DFT results

Calculations on Ti2Ru4PtAl3 (R3m) (-1.5% uniaxial strain along [0001]) with DFT (PBEsol) yield a theoretical band gap of 0.00 eV.
With DFT (PBEsol), we obtain for a sheet of BaSb2Te4 an average in-plane Young's modulus of the sheet of 60.50 N/m.
Calculations on LiAg2Al (Fm-3m) (on the lattice of LiAg2In) with DFT (PBEsol) yield an average nearest-neighbor distance of 2.817 Å and an Al-site bond length averaged over the 8 nearest neighbours of 2.817 Å.
With PBEsol+D3(BJ), we obtain for zincblende cadmium(II) selenide a theoretical lowest direct band-gap energy E_dir of 0.695 eV. When it is measured, the band gap is 1.7 eV (sphalerite, 300 K, direct).
With r2SCAN meta-GGA, we obtain for shandite-type Ni3Sn2S2 (R-3m, no. 166) (biaxially strained by +3% in the (11-20) plane) a density of states within about 0.2 eV of the Fermi energy of 0.483 states/eV per atom.
Calculations on B1 yttrium(III) nitride with HSE06 hybrid DFT yield a theoretical band gap of 1.13 eV. When it is measured, the band gap is 1.5 eV.
Calculations on anti-K2NiF4-type Ca4P2O with DFT (PBEsol) yield a lowest optical phonon frequency at Γ (imaginary shown as negative) of 103.0 cm^-1.
Calculations on intermetallic PtCu6 (R-3m, no. 166) (biaxially strained by -2% in the (0001) plane) with r2SCAN meta-GGA yield a lattice constant a of 2.564 Å, a length of lattice vector c of 44.20 Å, a mass density of 11.41 g/cm3, an average nearest-neighbor distance of 2.528 Å, a shortest Pt–neighbor distance in the first coordination shell of 2.564 Å and a maximum first-shell bond length around platinum of 2.692 Å.
With PET-MAD-S 1.6 (machine-learned potential), we obtain for ScSbGe2Te2 (P4mm) (+1% biaxial strain in the (001) plane) an average volume per atom of 24.2 Å³ per atom.
Calculations on SnSb2Te4 (R-3m, no. 166) (biaxially strained by -1.6% in the (0001) plane) with rev-vdW-DF2 yield an average volume per atom of 32.2 Å³ per atom. When unstrained SnSb2Te4 (R-3m) is measured, the volume is 31.94 Å³/atom (diffraction).
Calculations on HfTaTi2Si4 (hafnium tantalum titanium silicide) (Pm, no. 6) with PET-OMAD-S (machine-learned potential) yield an average volume per atom of 15.1 Å³ per atom.
Calculations on Ag5F3Cl2 (R-3m) (at 3 GPa) with DFT (PBEsol) yield a theoretical band gap of 0.00 eV.
Calculations on a two-dimensional crystal of ordered HfVS1.5Se2.5 with DFT-LDA yield a net magnetization of 0.13 μB/atom.
With DFT (PBEsol), we obtain for ordered LaAl1.5In0.5 (Pmm2, no. 25) a maximum first-shell bond length around indium of 2.764 Å.
With WC, we obtain for NbZrCN (P4/mmm, no. 123) (P = 4 GPa) a DOS at the Fermi level of 0.344 states/eV per atom and a Fermi velocity averaged over the Fermi surface of 8.018 10⁵ m/s.
Calculations on ordered Sn0.75Ge0.25O2 (Immm, no. 71) (biaxially strained by +0.5% in the (100) plane) with rigid-ion Morse (force field) yield an E(ε) − E(0) of 0.749 meV/atom and a mean biaxial stress (tension positive) of 2.115 GPa.
Calculations on ordered Mg0.25Cd0.25Zn0.5O (Pmm2, no. 25) (biaxially strained by -1% in the (100) plane) with MACE-MPA-0 (machine-learned potential) yield an E(ε) − E(0) of 1.505 meV/atom and a mean biaxial stress (tension positive) of -1.804 GPa.
With r2SCAN meta-GGA, we obtain for a two-dimensional crystal of GeSb2Se4 (uniaxial strain of +1% in the sheet plane, transverse to the shortest primitive vector) (remark: doubtful) a conduction band minimum below the vacuum level of 4.73 eV.
Calculations on Mo (molybdenum) (Im-3m, no. 229) with DFT (PBE) yield a density of states within about 0.2 eV of the Fermi energy of 0.624 states/eV per atom, a Fermi velocity averaged over the Fermi surface of 7.848 10⁵ m/s, a Hill-averaged shear modulus GH of 119.1 GPa, a modulus of elasticity (Hill average) of 310.2 GPa, a single-crystal elastic constant C11 of 464.1 GPa and a single-crystal elastic constant C12 of 159.8 GPa. In the lab, it shows a shear modulus of 120 GPa (bcc), a Young's modulus of 330 GPa (annealed), a C11 of 450.02 GPa (bcc) and a C12 of 176 GPa (bcc).
With DFT (PBE), we obtain for WMo3N4 (P63mc) a lattice constant a of 5.750 Å, a length of lattice vector c of 5.688 Å, a mass density of 10.76 g/cm3 and an average nearest-neighbor distance of 2.152 Å.
Calculations on cinnabar-type mercury(II) telluride with PBE+D3(BJ) yield a theoretical band gap of 0.68 eV. Experiment gives HgTe (F-43m) a band gap of 0 eV (a semimetal, at an unstated temperature).
With r2SCAN meta-GGA, we obtain for K2TiMoO6 (potassium titanium molybdenum oxide) (P4/mmm, no. 123) (P = 10 GPa) a volume change of -4.942 %.
With PBE+D3(BJ), we obtain for AuBiH4 (gold bismuth hydride) (Cmmm, no. 65) a mass density of 8.915 g/cm3, an average nearest-neighbor distance of 1.873 Å, a lattice constant a of 6.616 Å, a lattice parameter b of 7.324 Å, a length of lattice vector c of 3.152 Å and an avg. 1NN shell distance (H site) of 2.056 Å.
Calculations on RbLuSe2 (rubidium lutetium selenide) (R-3m, no. 166) (+4.5% [11-20]/[1-100] shear strain) with PW91 yield an E(ε) − E(0) of 5.059 meV/atom and a stress in shear of 1.210 GPa.
Calculations on Ba3P2As4I4 (P3m1, no. 156) with DFT (PBE) yield a lattice constant a of 7.090 Å, a length of lattice vector c of 11.76 Å, a mass density of 4.158 g/cm3 and an average nearest-neighbor distance of 2.729 Å.
Calculations on InGaAlAs3 (indium gallium aluminum arsenide) (P3m1, no. 156) with GFN1-xTB (tight binding) yield a single-crystal elastic constant C44 of 12.59 GPa, a νH of 0.367, an empirically estimated Vickers hardness of 2.654 GPa, a longitudinal sound speed in the polycrystalline material of 4.070 km/s, an aggregate shear-wave velocity VS of 1.863 km/s and a Debye temperature from elastic constants of 217.2 K.
With DFT (PBE), we obtain for Pd (palladium) (Fm-3m, no. 225) a density of states within about 0.2 eV of the Fermi energy of 2.103 states/eV per atom, a Fermi velocity averaged over the Fermi surface of 2.966 10⁵ m/s, a Hill-averaged shear modulus GH of 48.80 GPa, a modulus of elasticity (Hill average) of 133.4 GPa, a single-crystal elastic constant C11 of 201.9 GPa and a single-crystal elastic constant C12 of 148.9 GPa. As measured, it has a shear modulus of 44.1 GPa (polycrystal, 293 K), a Young's modulus of 112 GPa (in tension), a C11 of 227 GPa (single crystal) and a C12 of 176 GPa (cubic, single crystal).
Calculations on Al2S3 (dialuminum trisulfide) (Cc, no. 9) (biaxially strained by -4.5% in the (001) plane) with PBE0@PBE yield a theoretical band gap of 4.42 eV. In the lab, unstrained Al2S3 (wurtzite) shows a band gap of 4.1 eV (298 K).
With DFT (PBEsol), we obtain for ScAl3O6 (scandium aluminum oxide) (Cm, no. 8) (+3.6% (100) biaxial strain, out-of-plane dimension fixed) a theoretical band gap of 3.82 eV.
Calculations on Sr2RuNbO6 (strontium ruthenium niobium oxide) (P4/mmm, no. 123) with DFT (PBE) yield a net magnetization of 0.12 μB/atom.
With WC, we obtain for intermetallic Ni2PdIn3 (Cmmm, no. 65) a density of states within about 0.2 eV of the Fermi energy of 0.501 states/eV per atom.
Calculations on ordered InP0.5As0.5 (R3m, no. 160) with GFN1-xTB (tight binding) yield a Hill-averaged shear modulus GH of 19.53 GPa, a modulus of elasticity (Hill average) of 52.88 GPa, a single-crystal elastic constant C11 of 90.48 GPa, a single-crystal elastic constant C12 of 47.48 GPa, a single-crystal elastic constant C13 of 42.39 GPa and a single-crystal elastic constant C33 of 95.66 GPa.